Computed values

PET-OMat (a learned potential that was trained on PBE), at its own relaxed structure and not DFT's gives L12 uranium trialuminide a formation energy of -0.1 eV per atom. As measured, it has a formation enthalpy of -27.3 kcal/mol (298 K). HSE06 predicts that spinel MnFe2O4 (space group Fd-3m) (on the r2SCAN+U structure) (remark: on the structure from r²SCAN+U, of the electrons alone, at long wavelengths) has an index of refraction (n) of 2.31 and a birefringence Δn of 0.000. As measured, MnFe2O4 (Fd-3m) has a refractive index of 2.3 (jacobsite, at 589 nm). r2SCAN gives B2 ruthenium monoaluminide (space group Pm-3m) an isotropic shear modulus of 116 GPa, a Young's modulus (isotropic average) of 297 GPa, a ν_iso of 0.278, a C11 of 347 GPa, a C12 of 160 GPa and a C13 of 160 GPa. In the lab, it shows a shear modulus of 106 GPa (polycrystal, experimental column of Table 8), a Young's modulus of 267 GPa and a Poisson's ratio of 0.28 (polycrystal, experimental column of Table 8). HSE06+D3 predicts that double perovskite lanthanum magnesium titanate has a static dielectric constant κ of 27. Measurements on it find a static permittivity of 29 (ceramic, microwave frequency). BEEF-vdW gives B2 ZrCo (space group Pm-3m) a cell parameter a of 3.208 Å. Experiment gives ZrCo (Pm-3m) a = 3.197 Å (B2). HLE17 predicts that galena (lead sulphide) (space group Fm-3m) (at the r2SCAN+rVV10 geometry) has a computed lowest direct bandgap of 1.23 eV. As measured, it has a smallest direct gap of 0.41 eV (rocksalt, 300 K, direct). PBEsol predicts that trigonal trimagnesium diantimonide has a formation energy of -0.4 eV per atom. Experimentally, it has a formation enthalpy of -71.74 kcal/mol (α, 298 K). rev-vdW-DF2 predicts that fluorite-type lutetium dihydride has a vL of 4.31 km s⁻¹, a shear sound velocity of 2.54 km s⁻¹ and a characteristic Debye temperature Θ of 380 K. In experiments on it, the Debye temperature is 361 K. rev-vdW-DF2 predicts that C15 Zn2Zr has a cell parameter a of 7.345 Å. In experiments on it, a = 7.396 Å (C15 Cu2Mg type). revTPSS gives ilmenite iron titanium trioxide a net spin moment of 0.8 μ_B/atom. rev-vdW-DF2 predicts that monoclinic europium orthophosphate has a net spin moment of 1.0 μ_B/atom. PBE0 predicts that InTe (space group Fm-3m) has a formation energy of -0.3 eV per atom. When InTe (I4/mcm) is measured, the formation enthalpy is -17.2 kcal/mol (298 K).